The (0001) surface of hcp Ru (P63/mmc) (12.7 Å film) was studied in WC, where its workfunction equals 5.33 eV. Measurements on it find a work function of 5.4 eV (hcp, single crystal, (0001) face).
Within GGA-PBE, the (110) surface of NiSi2 (Fm-3m) (13.5 Å film) is found to have a workfunction of 4.68 eV. Experimentally, NiSi2 (Fm-3m) has a work function of 5.03 eV.
Within LDA, a (1 0 0) slab of SnPd2Ge (No. 31) (5.3 Å thick film) is found to have a workfunction of 4.63 eV.
Within r²SCAN, a (0 1 0) slab of Nb2Ta2HfC5 (No. 44) (6.7 Å thick film) is found to have a workfunction of 3.38 eV.
Within PBE+D3(BJ), a sheet of Nb2PdO3S3 (No. 8) (number of layers: 1) (remark: doubtful) is found to have a workfunction of 5.39 eV.
The (0001) surface of hexagonal WSi2 (P6222) (8.8 Å film) was studied in r²SCAN (remark: doubtful), where its workfunction equals 4.19 eV. Measurements on WSi2 (I4/mmm) find a work function of 4.62 eV.
Within BLYP, a (1 1 0) slab of Al3CuNiIr (No. 99) (6.3 Å thick film) is found to have a workfunction of 4.22 eV.
Nb substituting for Hf in a sheet of SnGeHf2O6 (1 in 6) was studied in LDA (remark: doubtful), where its workfunction equals 3.90 eV.
The (11-20) surface of NiAs-type CrSb (P63/mmc) (6.0 Å film) was studied in GGA-PBE, where its workfunction equals 4.46 eV.
A (111) film of In3Y (thickness ~10 Å, Al replacing the outermost In atoms) was studied in WC, where its workfunction equals 3.61 eV.
A (0 1 0) slab of lautite (CuAsS) (7.7 Å thick film) was studied in vdW-DF-C09, where its workfunction equals 5.17 eV.
Within AM05, a sheet of TiHfTe2Se2 is found to have a workfunction of 4.96 eV.
A (010) film of TiGe2 (thickness ~11 Å, Si replacing the outermost Ge atoms) was studied in GGA-PBEsol, where its workfunction equals 4.65 eV.
A (0 0 1) slab of AgZr2 (No. 139) (12.1 Å thick film) was studied in GGA-PBE, where its workfunction equals 3.73 eV.
A (0 1 0) slab of Hf2SiSn (No. 11) (5.9 Å thick film) was studied in GGA-PBEsol, where its workfunction equals 4.09 eV.
A (0001) slab of hcp Ti (13.8 Å thick film) was studied in PW91, where its workfunction equals 3.92 eV. In the lab, it shows a work function of 4.6 eV ((0001) face).